First-principles data

r²SCAN+U predicts that NiLiBO₃ [P-6] has a V/N of 9.3 Å^3/atom. r²SCAN predicts that B2 CoAl [Pm-3m] has a V/N of 11.3 Å^3/atom. In experiments on TiZn2O4 (P4322), the volume is 10.81 Å³/atom (diffraction). r²SCANh gives TiZn₂O₄ [Imma] a V/N of 10.7 Å^3/atom. r²SCAN+rVV10 predicts that Sn₂Ag₃ [Pnma] has a V/N of 20.8 Å^3/atom. In the lab, SnNi2Sc2 (P4/mbm) shows a volume of 17.00 Å³/atom (diffraction). GGA-PBEsol gives SnNi₂Sc₂ [P4/mbm] a V/N of 16.4 Å^3/atom. r²SCAN predicts that Ga₈Ag₂₄Mg₁₆F [P2/m] (spin-restricted) has a V/N of 17.4 Å^3/atom. r²SCAN gives Y2Si3O3N4 [P-421m] a V/N of 11.8 Å^3/atom. r²SCAN gives CoFe₃Nb₂ [P6₃/mmc] a V/N of 13.6 Å^3/atom. r²SCAN predicts that U2Ru2Sn [P4/mbm] has a V/N of 20.2 Å^3/atom. Measurements on ScS (Fm-3m) find a volume of 17.23 Å³/atom (diffraction). r²SCAN+rVV10 predicts that rock-salt ScS [Fm-3m] has a V/N of 17.5 Å^3/atom. r²SCAN+rVV10 gives LaBaO [P4/nmm] a V/N of 38.4 Å^3/atom. When NbAgRb2Se4 (Fddd) is measured, the volume is 32.20 Å³/atom (diffraction). r²SCAN+rVV10 predicts that NbAgRb₂Se₄ [Fddd] has a V/N of 31.6 Å^3/atom. Experiment gives Mg2Si (Fm-3m) a volume of 21.22 Å³/atom (diffraction). r²SCAN gives Mg2Si [Fm-3m] (no spin) a V/N of 21.2 Å^3/atom. r²SCAN0 gives Ba24Sr7PbO32 [R3m] a V/N of 20.2 Å^3/atom. r²SCAN gives GaZnAgS₃ [Cm] a V/N of 20.9 Å^3/atom. r²SCAN gives Cu₅Pd₂Mn [Pbam] a V/N of 12.8 Å^3/atom.